Calculated properties

cubic cobalt magnesium chromium oxide (CoMgCr4O8) in #216
functional: HSE03
remark: not the ground state
maximum local spin moment: 2.904 Bohr magnetons

Na2Li3CrF8 in R-3m
functional: PBE+U
maximum local spin moment: 2.910 Bohr magnetons

BaSrCr4O8 in Immm
functional: r2SCAN
maximum local spin moment: 2.750 Bohr magnetons

orthorhombic iron monoselenide in #67
functional: HSE06
maximum local spin moment: 3.172 Bohr magnetons

trigonal yttrium neodymium oxide (YNdO3) in #156, at p = 2 GPa
functional: PBE
remark: doubtful: the run may have ended in a false, metastable or unconverged electronic or spin state
maximum local spin moment: 2.796 Bohr magnetons

K3CrF7 in P4/mbm, -1.5% uniaxial strain along [100]
functional: PBE
maximum local spin moment: 1.843 Bohr magnetons
strain energy: 0.126 meV atom⁻¹
σ_uniaxial (tensile > 0): -0.191 GPa

Sr2RuSnO6 in P4/mmm
functional: r2SCAN
remark: doubtful
maximum local spin moment: 1.439 Bohr magnetons

LaTiO2Te in P4/mmm
functional: r2SCAN
remark: doubtful
maximum local spin moment: 0.550 Bohr magnetons

Sr4GdGa9 in R-3m
functional: PBE+U
maximum local spin moment: 7.080 Bohr magnetons

α-chromium sesquioxide, +1% (0001) biaxial strain
functional: PBEsol
maximum local spin moment: 2.457 Bohr magnetons
strain energy: 1.218 meV atom⁻¹
mean in-plane stress (negative in compression): 2.359 GPa
observed: unstrained Cr2O3 (R-3c): ordered moment 2.48 μB (for Cr, by spherical neutron polarimetry)

monoclinic Li2Fe2SeO6 in #12
functional: r2SCAN
maximum local spin moment: 4.050 Bohr magnetons

Tl4CoO3 in C2/c
functional: r2SCAN
maximum local spin moment: 2.500 Bohr magnetons

NiPS3 in C2/m
functional: LDA
maximum local spin moment: 1.031 Bohr magnetons
observed: ordered moment 1.05 μB (for Ni, by neutron diffraction)

cubic caesium hexachlororuthenate(IV) in #225
functional: BLYP
maximum local spin moment: 1.476 Bohr magnetons

Mn2S3 in R-3c
functional: LDA
remark: not the ground state
maximum local spin moment: 2.056 Bohr magnetons

Mg3Co5O8 in P3m1
functional: PBEsol
remark: not the ground state
maximum local spin moment: 2.514 Bohr magnetons